Simulation summary

4H polytype of SiC containing 10^16.2 Al dopant atoms/cm³ after 1400 °C growth in a 10^−4 bar hydrogen ambient with anion share 0.9 followed by annealing at 1250 °C; VASP (PBEsol) (remark: hydrogen from H2 or its compound with the anion, whichever gives it the lower chemical potential); log₁₀ of the hole density in cm⁻³ 16.10; decimal logarithm of the solubility in atoms per cubic centimetre 19.83; supersaturation Δμ -1.63 eV
Na2Th4P5 (P-3m1); r2SCAN+rVV10; formation energy from the elements -1.40 eV atom⁻¹
CsTa2CP2 (P4/mmm), (001) surface; GGA-PBE; surface energy σ 0.23 J/m^2
TlCuI2 (I-4m2); HSE06+D3; calculated direct gap Eg^dir 2.88 eV; density 7.00 g cm⁻³; energy relative to competing phases 27 meV/atom
NdRhSn2 (Cmcm); r²SCAN; mean atomic volume 22.9 Å^3/atom
Mg2TiNi2 (P4/mmm); r²SCAN; formation energy from the elements -0.23 eV atom⁻¹
La2RuPdGe2 (Pmmn), spin-restricted; r2SCAN+rVV10; formation energy from the elements -0.89 eV atom⁻¹
AcSe (Fm-3m); GGA-PBE; mean atomic volume 31.5 Å^3/atom
GaSe:Cd (N_Cd = 10^18.5 cm⁻³, T_growth = 900 °C, anion share = 0.7); our DFT code (r2SCAN); log₁₀ of the hole density in cm⁻³ 17.86; acceptor ionization energy EA 0.124 eV; log10 of the compensating charge concentration in cm⁻³ 15.62; supersaturation Δμ 0.0125 eV
BaAgSb (P63/mmc); r2SCAN+rVV10; mean atomic volume 31.2 Å^3/atom; vs expt.: volume 30.99 Å³/atom (diffraction)
Li3Pd (Fm-3m); r²SCAN; density 3.65 g cm⁻³; energy relative to competing phases 4 meV/atom; cohesive energy per atom 2.47 eV atom⁻¹; density of states at the Fermi level 0.25 per eV per atom
silver plumbite (C2/c), (22-1) surface; band alignment in G0W0 (on r2SCAN's bands); G₀W₀ ionisation potential (IP) 4.93 eV; E_vac − E_CBM (G0W0, most stable face) 2.93 eV
Li–O in Al20Ga16N36; HSE06 level and multiphonon plus radiative capture, with detailed balance; peak temperature in deep level transient spectroscopy 480 K
HfN on 2.83 nm HfO2 and 0.5 nm SiO2, cap plane with 1 Al, oxygen plane with 2 C and 1 N; our DFT code (r2SCAN); Vth 0.262 V; log₁₀ of the leakage current density through the gate stack -7.24 A/cm²; channel sheet charge density 6.55 10¹²/cm²; effective work function (EWF) 4.47 eV
TbNi2B6 (Cmmm); r²SCAN; mean atomic volume 9.1 Å^3/atom
SnS doped to 10^18.1 cm⁻³ with lithium, grown at 700 °C in 10^−4 bar of hydrogen with the anion chemical potential a fraction 1 of the way from the anion-poor to the anion-rich limit, and subsequently annealed at 350 °C; VASP (PBEsol with hybrid band edges) (remark: hydrogen from H2 or its compound with the anion, whichever gives it the lower chemical potential); log₁₀ of the hole density in cm⁻³ 19.87; log10 of the compensating charge concentration in cm⁻³ 14.7